Computed values

tolbachite (CuCl2) in C2/m | revTPSS (remark: it relaxed far from the starting structure) | cell volume per atom 28.4 Å^3/atom [experiment: volume 21.92 Å³/atom (diffraction)]
HfRh in Pm-3m | optB86b-vdW | cell volume per atom 17.1 Å^3/atom [experiment: volume 16.80 Å³/atom (diffraction)]
tetragonal Na3PS4 in P-421c | B3LYP | cell volume per atom 22.6 Å^3/atom [experiment: volume 21.44 Å³/atom (300 K, diffraction)]
calcite-type FeBO3 in R-3c | revTPSS | cell volume per atom 9.0 Å^3/atom [experiment: volume 8.95 Å³/atom (diffraction)]
Hg3AsS4Br in P63mc | DFT (r2SCAN) | cell volume per atom 26.1 Å^3/atom
AlTi4N3 MAX phase | B3LYP | cell volume per atom 11.4 Å^3/atom [experiment: volume 11.33 Å³/atom (diffraction)]
CaZnOS in P63mc | vdW-DF2 | cell volume per atom 18.6 Å^3/atom
face-centered cubic Pt | r2SCAN+D3 | cell volume per atom 15.1 Å^3/atom [experiment: volume 15.08 Å³/atom (diffraction)]